Ag2HfWO6 (space group #148) | hybrid DFT (HSE06) | average volume per atom 12.3 Å³/atom
Ca2MgNBi (space group #123) | revPBE0 | average volume per atom 21.7 Å³/atom
ScAl3N4 (space group Amm2), -1.6% uniaxial strain along [010] | DFT-PBEsol | average volume per atom 11.3 Å³/atom
CsYHgBr6 (space group P312), at 2 GPa | DFT-PBEsol | average volume per atom 34.3 Å³/atom
molybdenum diphosphide (MoP2) (space group #12), (001) plane strained biaxially by +3% | WC | average volume per atom 15.1 Å³/atom
NaBaScWO6 (space group F-43m) | DFT (r2SCAN) | average volume per atom 13.1 Å³/atom
rhombohedral perovskite lanthanum gallium oxide | hybrid DFT (HSE06) | average volume per atom 11.7 Å³/atom [measured: volume = 11.91 Å³/atom (diffraction)]
TlGaCl2F4 (space group #12) | DFT (r2SCAN) | average volume per atom 16.5 Å³/atom
Sc6Au4AlIn (space group #139) | DFT-PBEsol | average volume per atom 19.4 Å³/atom
IrPtAl2 (space group #47) | DFT-PBEsol | average volume per atom 13.9 Å³/atom
Mo3RuN4 (space group #164) | r2SCAN-L | average volume per atom 10.1 Å³/atom
In3Ga3P4Sb2 (space group #156) | HISS+SOC | average volume per atom 25.3 Å³/atom
SrAgAsO4 (space group #63) | optB88-vdW | average volume per atom 15.7 Å³/atom
Tl3SbS3 (space group Cm) | hybrid DFT (HSE06) | average volume per atom 33.5 Å³/atom
Pb6SSe5 (space group #12), (100) plane strained biaxially by +0.5% | DFT (r2SCAN) | average volume per atom 29.1 Å³/atom
tetragonal perovskite barium lead oxide, (100) plane strained biaxially by +1% | PBE0 | average volume per atom 15.7 Å³/atom [measured: unstrained BaPbO3 (C2/m): volume = 15.47 Å³/atom (diffraction)]
SrCdSn2O6 (space group #146) | DFT (r2SCAN) | average volume per atom 13.8 Å³/atom
ScZr2MgN (space group #123) | SG4 | average volume per atom 17.9 Å³/atom
SiGe (space group #156) | DFT (r2SCAN) | average volume per atom 21.3 Å³/atom
Ca2PbTe3 (space group #71) | optPBE-vdW | average volume per atom 34.0 Å³/atom
YGaH6 (space group #166), (0001) plane strained biaxially by +2% | hybrid DFT (HSE06) | average volume per atom 8.8 Å³/atom
WAlO4 (space group #12), (010) plane strained biaxially by -0.5% | DFT (r2SCAN) | average volume per atom 9.8 Å³/atom [measured: unstrained WAlO4 (C2/m): volume = 9.78 Å³/atom (diffraction)]
tantalum heminitride (Ta2N) (space group #194) | r2SCAN+rVV10 | average volume per atom 13.3 Å³/atom
Co2SbAsS2 (space group #4) | hybrid DFT (HSE06) | average volume per atom 15.3 Å³/atom
MgZn4O5 (space group I-4m2) | MACE-MPA-0 (machine-learned potential) | average volume per atom 12.4 Å³/atom
Mg2CdSc6Ga3 (space group #65) | DFT-PBEsol | average volume per atom 19.9 Å³/atom
Sr3CaPt4Ga2 (space group #5) | r2SCAN+SOC | average volume per atom 23.0 Å³/atom
Sr3CaSn2O8 (space group #6) | MACE-MPA-0 (machine-learned potential) | average volume per atom 14.9 Å³/atom
Ta3Au2 (space group I4/mmm) | EAM (force field) (remark: doubtful: it relaxed to a cell whose proportions differ from the given one's by over 8%) | average volume per atom 18.2 Å³/atom
bismuth oxysulphide (Bi2O2S) (space group #164), (0001) plane strained biaxially by -2% | PET-OMat-S (machine-learned potential) | average volume per atom 18.5 Å³/atom
15R-zinc monosulfide, (0001) plane strained biaxially by +1.5% | PET-MAD-S 1.6 (machine-learned potential) | average volume per atom 20.0 Å³/atom [measured: unstrained ZnS (15-layer polytype, R3m): volume = 19.85 Å³/atom (diffraction)]
AgCuCdSiSe4 (space group #82), +3.6% uniaxial strain parallel to [110] | hybrid DFT (HSE06) | average volume per atom 24.5 Å³/atom